Simulation summary

Ba3In2P4 (space group C2/c) (start: r²SCAN) was studied in G₀W₀@r²SCAN, where its least direct gap by G0W0 from r2SCAN equals 1.96 eV and its excess of the least direct gap over the band gap by G0W0 from r2SCAN equals 0.00 eV. Within DFT-r2SCAN, CsNaPd3Pb4 (space group P6/mmm) is found to have an energy of formation of -0.29 eV per atom. Within DFT-r2SCAN, U4BeSi3 (space group I4/mcm) is found to have a net moment of 0.00 μB per atom. Within r²SCAN+rVV10, Bi2O2S (space group Amm2) is found to have a net moment of 0.00 μB per atom. Within DFT-PBE, SrCaO2 (space group R-3m) (no spin) is found to have an energy of formation of -2.81 eV per atom. ordered Mg0.5Zn0.5Mn (space group F-43m) was studied in DFT-r2SCAN, where its largest atomic moment equals 3.89 μB, its magnetisation equals 0.01 T, its size of the spin polarisation at Fermi level equals 21 % and its lead of parallel spins over the best other order equals -298 meV per magnetic atom. Within DFT-r2SCAN, La2ZrTiO6 (space group P21/c) is found to have a largest atomic moment of 1.02 μB, a magnetisation of 0.00 T and a lead of parallel spins over the best other order of -25 meV per magnetic atom. Within r²SCAN+rVV10, K2AuPSe4 (space group P21/m) is found to have an energy of formation of -0.73 eV per atom. InZrF5 (space group P4mm) was studied in DFT-PBE, where its volume equals 22.2 Å³ per atom. Within DFT-HSE06, NbVS4Cl4 (space group C2) is found to have a calculated band gap of 2.28 eV. Within r²SCAN linear response, Sr2GeTcO6 (space group P4/mmm) is found to have a magnon bandwidth by linear response of 275 meV, a Curie-Weiss temperature by linear response of -1222 K and a magnon speed by linear response of 116.5 km/s. ordered Ga0.25Al0.75N (space group Pmn21) was studied in DFT-HSE06, where its calculated least direct gap equals 4.97 eV. In experiments on Ga0.25Al0.75N (alloy, wurtzite, P63mc), the band gap is 5.25 eV (film, 300 K, deep-UV photoluminescence). Within DFT-r2SCAN, Ti2Co3Si (space group P63/mmc) is found to have a largest atomic moment of 0.09 μB, a magnetisation of 0.02 T, a size of the spin polarisation at Fermi level of 10 % and a lead of parallel spins over the best other order of 0.0 meV per magnetic atom. Within HSE06+D3, NbS2Br2 (space group C2/m) is found to have a net moment of 0.00 μB per atom. Within DFT-r2SCAN, BaTiFeAs2 (space group I-4m2) is found to have a largest atomic moment of 2.86 μB, a magnetisation of 0.21 T, a size of the spin polarisation at Fermi level of 100 % and a lead of parallel spins over the best other order of 57 meV per magnetic atom. Within r²SCAN+U, MnSb2F12 (space group R-3) is found to have a net moment of 0.00 μB per atom.